Calculated properties

| crystal | space group | case | lab value | method | remark | result |
|---|---|---|---|---|---|---|
| triclinic BiSb₃Si₂O₁₀ | P1, #1 | - | - | PBEsol | - | E_form -1.88 eV per atom |
| tetragonal SrCu₂O₂ | I4₁/amd, #141 | - | band gap = 3.34 eV (polycrystal, spectroscopic ellipsometry) | PBEsol+D3 | - | calculated energy band gap 1.60 eV |
| LiSr2AgO4 | P4/mmm | +3% uniaxial strain along [001], other dimensions held | - | MACE-MPA-0+D3(BJ) (machine-learned potential) | - | E_strained − E_unstrained 6.170 meV per atom; uniaxial stress (tension positive) 4.652 GPa |
| orthorhombic Ta₃Mn₃Ir₃Al₂Tl | Imm2, #44 | -0.75% (001) biaxial strain | - | HISS | - | atomic volume 14.4 A^3/atom |
| rhombohedral NaAg₂GaCl₆ | R3, #146 | cell parameters taken from NaAg₂InCl₆ | - | r2SCAN | - | calculated minimum direct energy gap 2.446 eV |
| rhombohedral NaSbTe₂ | R3m, #160 | - | - | PBEsol+D3(BJ) | doubtful: it includes the strain energy of another functional's geometry | E_form -0.38 eV per atom |
| Y4AsBi3 | Cmmm | - | - | PBEsol | - | electronic density of states near the Fermi level (within about 0.4 eV) 0.191 states/eV per atom; Hill shear modulus 36.75 GPa; Young's modulus (Voigt–Reuss–Hill average) 92.68 GPa; highest zone-center phonon frequency of the computed cell 185.8 cm⁻¹; Poisson's ratio νH in the Hill approximation 0.261; polycrystalline longitudinal sound velocity 3.849 km/s |
| orthorhombic In₂Ga₂P₃Sb | Cmm2, #35 | - | - | HSE06 | - | E_form -0.29 eV per atom |